Benchmark for CaSe (Fm-3m)

Electronic dielectric constant
- calculated, LDA: 6.028
- experiment: 5.1 (rock-salt)
- experiment: 5.04 (rock-salt)

Direct gap
- calculated, LDA (VWN): 2.73 eV
- calculated, GW (G0W0@PBE): 4.59 eV
- calculated, PBEsol: 2.87 eV
- calculated, MS2: 3.45 eV
- calculated, PBE0: 5.08 eV
- calculated, LDA: 2.70 eV
- experiment: 4.9 eV (smallest direct gap)

Band gap
- calculated, PBE0: 3.94 eV
- calculated, PBEsol: 1.91 eV
- calculated, MS2: 2.52 eV
- calculated, GW (G0W0@PBE): 3.52 eV
- calculated, LDA (VWN): 1.73 eV
- calculated, LDA: 1.70 eV
- experiment: 3.85 eV

Lattice constant a
- calculated, LDA: 5.803 Å
- experiment: 5.91 Å (rocksalt)
- experiment: 5.92 Å (cF8)
- experiment: 5.924 Å

Static dielectric constant
- calculated, LDA: 11.75
- experiment: 7.8

Highest zone-center phonon (calculated without LO-TO splitting)
- calculated, LDA: 191.6 cm⁻¹
- experiment: 168 cm⁻¹ (single crystal, infrared reflection)

Density
- calculated, LDA: 4.047 g/cm³
- experiment: 3.82 g/cm³
- experiment: 3.8 g/cm³ (cubic, 298 K)